Computed values

Cr6HgGe (space group Pm-3) / LAK / V/N 13.2 A^3/atom
ordered InAs0.75Sb0.25 (space group P-43m) / PET-MAD-S 1.6 (machine-learned potential) / V/N 30.0 A^3/atom
GeSiO4 (space group Pc), (010) surface, 21.2 Å film / PET-OMAD-S (machine-learned potential) / surface energy per unit area 1.50 J m-2
LaRh2InSb (space group I4mm) / PBEsol / lattice parameter along the a axis 4.381 Å / c 11.21 Å / mass density 8.974 g cm⁻³ / mean nearest-neighbor separation 2.738 Å / minimum interatomic distance 2.559 Å
LiSbTiSnO6 (space group R3) / rSCAN / calculated energy band gap 1.96 eV
Mg2PCl (space group P-6m2) / r2SCAN / heat of formation -1.12 eV/atom
Mg2SnSiN4(100) (space group I-4), 11.8 Å slab / HSE06@PBE / calculated direct band gap 0.609 eV
MgSc2GeO6(010) (space group P21/c), 10.6 Å slab / PBEsol / IP 6.41 eV
Tc, (0001) film, about 9 Å thick, with Fe for the outermost Tc / PBE / magnetic moment per atom 1.44 μB/atom
ordered Hf0.25Zr0.75O2 (space group Pmm2), vanadium on the zirconium site (site 2 of 2), 1 in every 6 substituted / PBEsol / total spin moment ms of the cell 0.999 μ_B / max. atomic spin moment ms 0.931 μ_B
Cs2SnI6 (space group Fm-3m), neutral Sn-on-I antisite, 36-atom cell / LDA (remark: doubtful) / total spin moment ms of the cell 0.000 μ_B / max. atomic spin moment ms 0.000 μ_B
MgGeN2(11-20) (space group P3m1), 9.6 Å slab / PBE+D3 (remark: doubtful: it includes the strain energy of another functional's geometry) / surface energy per unit area 1.38 J m-2
TaNbO5 (space group Pm), N substituting for O (next to 2 Ta), 1 in 20 / r²SCAN+rVV10 / substitution energy E_sub 5.28 eV
Ba2PbSnO6 (space group C2/m), neutral O vacancy (4-fold site), 30-atom cell / PBE / average nearest-neighbor outward relaxation at the defect site 0.002 Å / maximum displacement of a host atom from its unrelaxed position 0.648 Å
R-phase BiFeO3, zirconium on the bismuth site (Zr_{Bi}), 1 in every 6 substituted / PBEsol (remark: doubtful) / total spin moment ms of the cell 0.115 μ_B / max. atomic spin moment ms 3.603 μ_B
C54 TiGe2(100), 6.2 Å slab / SevenNet-0 (machine-learned potential) / surface energy per unit area 1.02 J m-2
FeRuZnGe (space group I4/mmm) / PBE / V/N 13.3 A^3/atom
rhombohedral perovskite LaCoO3 / PBEsol / DOS near EF (about ±0.4 eV) 0.614 states/eV per atom
MoRe3S4Te4 (space group R3m), bismuth on the tellurium site (Bi_{Te}) (next to 3 Re), 1 in every 8 substituted / r2SCAN (remark: doubtful: the average over energy may be far from the value at the Fermi level itself, and can even change the other way) / DOS near EF (about ±0.4 eV) 0.278 states/eV per atom
ZrTa2C3 (space group Immm), neutral carbon-site vacancy (V_{C}) (site 2 of 2), 30-site supercell, all Δμ = 0 relative to the elemental phases / r2SCAN / E_form 0.71 eV
CoNiGe2Si2(11-20) (space group R-3m), 7.7 Å slab / PBE / DOS near EF (about ±0.2 eV) 0.439 states/eV per atom
TiSnS2Se2 (space group P2/m) / PBE+D3(BJ) / V/N 21.9 A^3/atom
ordered In0.6Ga0.4Sb (space group Cm), silicon on the gallium site (Si_{Ga}) (site 1 of 2), 1 in every 6 substituted / rev-vdW-DF2 / calculated ε(lowest unoccupied) − ε(highest occupied) 0.000 eV
Sn6SiGeO16 (space group Immm) / MACE-MPA-0 (machine-learned potential) / V/N 11.6 A^3/atom
ordered In0.25Ga0.75Se (space group P21/m) / PBE+D3(BJ) / lattice parameter along the a axis 6.648 Å / lattice parameter b 3.828 Å / c 16.17 Å
Sr2TiSnO6(100) (space group I4/m), 5.7 Å slab / rigid-ion Morse (force field) (remark: doubtful) / surface energy per unit area 1.43 J m-2
Cu2GaAlO4(10-10) (space group P-3m1), 10.1 Å slab / LDA / calculated energy band gap 0.93 eV; vs observed: bulk CuAl0.5Ga0.5O2 (alloy, R-3m): band gap = 2.84 eV (optical absorption)
Cr2VAs2I2 (space group C2/m) / PBEsol / magnetic moment per atom 1.26 μB/atom
hexagonal Na3Sb(0001), 14.3 Å slab / PBE / electron affinity (EA) 2.32 eV; vs observed: Na3Sb (P63/mmc): electron affinity = 2.1 eV
Ag2CuNiIn8 (space group P422) / SevenNet-l3i5 (machine-learned potential) / GH 10.55 GPa / aggregate Young's modulus Y (VRH) 29.82 GPa / highest phonon frequency at q = 0 for the cell used in the calculation 160.6 1/cm / mixing energy relative to AgCuIn4 and AgNiIn4 in the I422 structure -9.544 meV/atom
ordered GaTe0.5Se0.5 (space group P3m1) / PBE+D3(BJ) / heat of formation -0.42 eV/atom
Ga2AlAsSb2 (space group Imm2) / PBE / heat of formation -0.22 eV/atom